Calculated properties

A sheet of WTaTe4 (-1.5% biaxial strain in its plane) was studied in GGA-PBE, where its density of states within about 0.2 eV of the Fermi level equals 0.251 states/eV per atom and its mean in-plane stress, positive in tension equals -1.878 N/m.
Within WC, La2ScFeO6 in Pm (remark: doubtful: it includes the strain energy of another functional's geometry) is found to have an energy of formation of -3.04 eV per atom.
Within GGA-PBE, Pt4Pd in R-3m is found to have a lowest optical phonon at the zone centre (negative if imaginary) of 37.29 cm⁻¹.
MgNi2Ga in Fm-3m was studied in GGA-PBEsol, where its elastic constant C44 equals 93.95 GPa and its Poisson's ratio (Hill average) equals 0.354.
Within GGA-PBEsol, In2Al2SbAs3 in R3m is found to have a volume of 27.1 Å³ per atom.
Within PET-OMAD-S (machine-learned potential), cubic antiperovskite Na3OCl is found to have a volume of 18.1 Å³ per atom. Experimentally, Na3OCl (Pm-3m) has a volume of 18.18 Å³/atom (diffraction).
Within GGA-PBE, Ge5C in I-4m2 is found to have a density of states within about 0.2 eV of the Fermi level of 0.100 states/eV per atom.
Within TPSS, W3Mo5 in Cmm2 is found to have a density of states within about 0.2 eV of the Fermi level of 0.577 states/eV per atom.
WMo3S5Se3 in Cm (+0.75% biaxial strain in the (100) plane) was studied in PBE+D3(BJ), where its calculated smallest direct gap equals 1.431 eV.
Within GGA-PBEsol, delta′-NbN in P63/mmc is found to have a density of states within about 0.2 eV of the Fermi level of 0.202 states/eV per atom, a mean Fermi velocity of 4.742 10⁵ m/s, a shear modulus (Hill average) of 209.9 GPa, a Young's modulus (Hill average) of 523.1 GPa, an elastic constant C11 of 617.4 GPa and an elastic constant C12 of 230.6 GPa. As measured, NbN (phase not stated) has a shear modulus of 156 GPa (isotropic average). As measured, NbN (ε, hexagonal, P63/mmc) has a Young's modulus of 480 GPa.
CdSe in Fm-3m was studied in AM05 (remark: doubtful), where its density of states within about 0.2 eV of the Fermi level equals 0.198 states/eV per atom.
A 2D sheet of Mo2SSe3 (in-plane strain: +1.5%, biaxial) was studied in r2SCAN meta-GGA, where its hole mass (harmonic mean over directions) equals 2.534 m_e, its energy relative to the unstrained cell equals 6.136 meV/atom and its mean in-plane stress, positive in tension equals 2.167 N/m.
CoPtMnNi in P4mm was studied in PET-OMat-S (machine-learned potential) (remark: doubtful: it relaxed to a cell whose proportions differ from the given one's by over 8%), where its elastic constant C44 equals 117.8 GPa, its Poisson's ratio (Hill average) equals 0.340, its longitudinal speed of sound in a polycrystal equals 4.665 km/s, its transverse speed of sound in a polycrystal equals 2.295 km/s and its elastic Debye temperature equals 329.9 K.
Within HSE06 hybrid DFT, N-phase NaNbO3 is found to have a calculated band gap of 4.31 eV. Experiment gives NaNbO3 (Pbcm) a band gap of 3.4 eV (approximate typical value).
LaLuN2 in P4/mmm was studied in DFT-LDA, where its volume equals 15.4 Å³ per atom.
Within GGA-PBEsol, Fe2PtNi in Pmmm (+1.2% uniaxial strain along [010]) is found to have a longest distance from Pt to its first shell of neighbours of 2.625 Å and a mean transverse strain of -0.385 %.
CaAl2HfO6 in R32 (external pressure of 10 GPa) was studied in r2SCAN meta-GGA, where its change in volume equals -4.388 %.
Within GGA-PBE, GeSiN2O in P21 (ε_biax = +1.5% in the (100) plane) is found to have a longest distance from Si to its first shell of neighbours of 1.751 Å and a strain normal to the (100) plane of -0.853 %.
beta-Ge3N4 (ε_biax = -3.6% in the (0001) plane) was studied in r2SCAN meta-GGA, where its calculated smallest direct gap equals 3.228 eV.
Na3AgS2 in Ibam (ε_biax = +1% in the (001) plane) was studied in GGA-PBEsol, where its longest distance from S to its first shell of neighbours equals 2.364 Å and its strain normal to the (001) plane equals -1.006 %.
Within BLYP+D3, Al2InGaO6 in R3 is found to have a volume of 10.3 Å³ per atom.
Within GGA-PBE, SnGe in Imm2 (ε_biax = +1% in the (001) plane) is found to have a volume of 30.2 Å³ per atom.
Within PET-MAD-S 1.6 (machine-learned potential), MgZnO2 in Pmc21 (uniaxial strain ε = -0.8% along [100]) is found to have an energy relative to the unstrained cell of 0.306 meV/atom and a uniaxial stress, positive in tension of -1.034 GPa.
InVSe4 in P21/c (FM spin arrangement) was studied in GGA-PBEsol, where its net moment equals 0.25 μB per atom.